DFT results

rev-vdW-DF2 gives 2H-tungsten diselenide ([11-20], [1-100] shear strain component = +1.12%) (remark: doubtful) an effective mass of electrons of 0.48 m_e.
r²SCAN gives Sn2PdLu in P4/nmm, #129 a softest optical mode frequency at q = 0 (negative if unstable) of 45.58 cm^-1.
optPBE-vdW predicts that Ga3Ir4Mg in R-3m, #166 (pressure: 8 GPa) has a calculated band gap of 0.00 eV.
r²SCAN gives Ga3InP2Sb2 in I-4m2, #119 a ρ of 5.050 g/cm^3, an average nearest-neighbor distance ⟨dNN⟩ of 2.492 Å, a cell parameter a of 8.361 Å and a lattice constant c of 11.84 Å.
LDA (VWN) predicts that Hf2RuGe2 in P4/mbm has a calculated band gap of 0.00 eV.
PET-OMat-S+D3(BJ) (machine-learned potential) gives molybdenum disulphide in P-6m2, #187 (under biaxial strain of +1.5% in the (0001) plane) an E(ε) − E(0) of 6.371 meV/atom and a ⟨σ∥⟩ (tension positive) of 3.722 GPa.
r²SCAN predicts that PtPd7Co in Imm2, #44 (ferromagnetic) has an electronic DOS in a window of about ±0.4 eV centered on the Fermi energy of 1.005 states/eV per atom, an electron spin polarization in an energy window around EF of -30.33 % and a maximum local spin moment of 2.322 Bohr magnetons.
optB86b-vdW gives Nb2CdCa3O9 in P-3m1, #164 (remark: doubtful) a hole eff. mass (directional harmonic avg.) of 1.309 m_e.
TASK gives ZrHf3S7Se in P3m1, #156 an effective mass of electrons of 0.77 m_e.
r2SCAN+D3(BJ) gives C6H5FN2O2 in P2_1/c, #14 a V/N of 9.4 A^3/atom. When it is measured, the volume is 9.74 Å³/atom (120 K, diffraction).
r²SCAN predicts that Ni2ZrGe in P6_3/mmc, #194 (under biaxial strain of +2.4% in the (0001) plane) has a strain perpendicular to the (0001) plane of -1.645 %.
LDA predicts that Hg2U in P6/mmm, #191 has a net magnetic moment μ of 0.99 μ_B/atom.